Computed values

Compound	Symmetry	System	Functional	Remark	Result	experimental value
BiSbSe₂Te	R3m	-	PBE+D3(BJ)	-	length of lattice vector a 4.171 Å; lattice constant c 28.76 Å; density 7.086 g cm⁻³; average nearest-neighbor distance ⟨d_NN⟩ 2.907 Å	a = 4.16, c = 29.41 Å (powder XRD of crushed crystals)
Ti5Co11	P4mm	-	PBEsol	-	length of lattice vector a 3.625 Å; lattice constant c 14.01 Å; density 8.008 g cm⁻³; average nearest-neighbor distance ⟨d_NN⟩ 2.451 Å; shortest Ti nearest-neighbour distance 2.392 Å; maximum distance from Ti to its first-shell neighbors 2.801 Å	-
Ge2S3Se	P3m1	on the lattice of Pt2S3Se	optB88-vdW	-	D(E) averaged from about 0.2 eV below to about 0.2 eV above E_F 0.178 states/eV per atom	-
Ir3Al	Pm-3m	-	rev-vdW-DF2	without LO-TO splitting	highest phonon wavenumber at q = 0 (without LO–TO splitting) 256 cm^-1	-